Calculated properties

Ga₅AlN₆ (space group C222) by PET-OMat-S (machine-learned potential) => lowest zone-center optical phonon frequency (negative if imaginary) 169.6 1/cm, κl,avg (300 K) 95.53 W/(m K), κl,avg (300 K, no isotope scattering) 103.6 W/(m K)
TlGeSbI₆ (space group P312) by DFT-PBEsol => electron effective mass m* 0.37 m0
TlBiS₂ (space group R3̄m), under 0.5 GPa by rev-vdW-DF2 => calculated Eg 0.33 eV; vs experiment: TlBiS2 (R-3m) at ambient pressure: band gap 0.4 eV
SnCdS₂ (space group P3̄m1), in the unit cell of SnHgS₂ by PET-MAD-S 1.6 (machine-learned potential) (remark: without LO-TO splitting) => ω_max(Γ) 348 1/cm
tetragonal perovskite SrRuO₃ (space group I4/mcm), under biaxial strain of -1% in the (110) plane by DFT-HSE06 => V/N 11.8 A^3/atom; vs experiment: unstrained SrRuO3 (Pnma): volume 12.08 Å³/atom (diffraction)
GaB₃N₃As (space group R3m) by PET-OMAD-S (machine-learned potential) => elastic stiffness c11 239.3 GPa, elastic stiffness c12 238.5 GPa, elastic stiffness c13 102.3 GPa, elastic stiffness c33 535.9 GPa, elastic stiffness c44 102.5 GPa
WRuIrCu (space group Pmmm) by DFT-HSE06 (remark: without LO-TO splitting) => ω_max(Γ) 229 1/cm
La₂TaNb₃Rh₄ (space group C222) by PET-OMat-S (machine-learned potential) => heat of formation -0.36 eV/atom
Sc2Co3Ga (space group R-3m), +1% uniaxial strain along [1-100], other dimensions held by PET-OMat-S (machine-learned potential) (remark: without LO-TO splitting) => ω_max(Γ) 328 1/cm
Sr₂PdCuN (space group P4/mmm) by PET-MAD-S 1.6 (machine-learned potential) => V/N 20.7 A^3/atom
YGe₂TaO₈ (space group I4̄m2) by DFT-r2SCAN => electron effective mass m* 1.78 m0
Mg₂HfGeSe₆ (space group R3) by DFT-PBEsol => DOS within ~0.2 eV of EF 0.133 states/eV per atom, VRH shear modulus G 20.65 GPa, Young's modulus (Voigt–Reuss–Hill average) 55.72 GPa, elastic stiffness c11 94.98 GPa, elastic stiffness c12 58.22 GPa, elastic stiffness c13 41.06 GPa
Ti2TaNbC4 (space group Pmm2) by MACE-MPA-0 (machine-learned potential) => VRH shear modulus G 206.6 GPa, Young's modulus (Voigt–Reuss–Hill average) 506.2 GPa, Voigt-Reuss-Hill Poisson ratio ν_VRH 0.225, longitudinal sound speed in the polycrystalline material 8.486 km s⁻¹, shear sound speed (polycrystalline) 5.054 km s⁻¹, Debye temperature from elastic constants 755.5 K
Co₂AlSi (space group Fm3̄m), under biaxial strain of +0.8% in the (110) plane by vdW-DF2 => total magnetic moment per atom 0.29 μB per atom
Hf4N3O (space group Cmmm) by DFT (LDA) => V/N 11.1 A^3/atom
PbP (space group P3̄m1) by HSE06+D3(BJ) => calculated Eg 0.00 eV
Cu5Ga (space group Cmmm), -1% biaxial strain in the (001) plane by DFT-r2SCAN => lowest zone-center optical phonon frequency (negative if imaginary) 144.2 1/cm
NaCdP (space group P6₃/mmc) by DFT-r2SCAN => electron effective mass m* 0.08 m0
Sn₂AsS (space group R3̄m) by DFT-r2SCAN => V/N 23.9 A^3/atom
Co₃PtN (space group Pm3̄m), under biaxial strain of -1% in the (001) plane by vdW-DF-cx => DOS within ~0.2 eV of EF 1.098 states/eV per atom, spin polarization ratio near the Fermi energy -62.07 %, maximum local spin moment 1.511 μ_B
TlSbBr₆ (space group C2/m) by DFT-r2SCAN => VRH shear modulus G 3.48 GPa, Young's modulus (Voigt–Reuss–Hill average) 9.01 GPa, Voigt-Reuss-Hill Poisson ratio ν_VRH 0.295, longitudinal sound speed in the polycrystalline material 1.649 km s⁻¹, shear sound speed (polycrystalline) 0.889 km s⁻¹
InNbO₄ (space group I4₁md) by r2SCAN+rVV10 => V/N 12.3 A^3/atom; vs experiment: InNbO4 (P2/c): volume 11.96 Å³/atom (diffraction)
Y₃CuPbS₇ (space group P6₃) by PET-MAD-S 1.6 (machine-learned potential) => V/N 21.7 A^3/atom
CrGeS2 (space group R-3m) by DFT-PBEsol (remark: not the ground state; without LO-TO splitting) => ω_max(Γ) 345 1/cm
Ag2InSn (space group Amm2) by DFT-PBEsol => heat of formation -0.02 eV/atom
KScTe2 (space group P-3m1) by DFT-PBEsol => hole conductivity effective mass (directional harmonic mean) 0.256 m0, VRH shear modulus G 19.61 GPa, Young's modulus (Voigt–Reuss–Hill average) 49.18 GPa, elastic stiffness c11 59.40 GPa, elastic stiffness c12 21.44 GPa
MnFe₂Al₃ (space group P4/mmm), under 12 GPa by DFT-PBEsol => relative volume variation -5.825 %
Sc3N (space group P63/mcm) by DFT-HSE06 => DOS within ~0.2 eV of EF 0.909 states/eV per atom
AgCuCdGeSeS3 (space group P1) by SOGGA (remark: doubtful: the gap is so narrow that the bands may be inverted) => hole conductivity effective mass (directional harmonic mean) 0.186 m0
Fe₅Ga (space group Cmmm) by optB88-vdW => DOS within ~0.2 eV of EF 0.950 states/eV per atom, spin polarization ratio near the Fermi energy -13.38 %, maximum local spin moment 2.225 μ_B
RbNaSb₂S₄ (space group C2) by DFT-PBEsol => electron effective mass m* 0.43 m0
Cs₂H₂S (space group C2/c) by PET-MAD-S 1.6 (machine-learned potential) => heat of formation -0.73 eV/atom